Calculated properties

| Formula | Method | Average volume per atom [Å^3/atom] | experiment |
|---|---|---|---|
| 4H-Ag | WC | 16.9 | volume = 18.04 Å³/atom (diffraction) |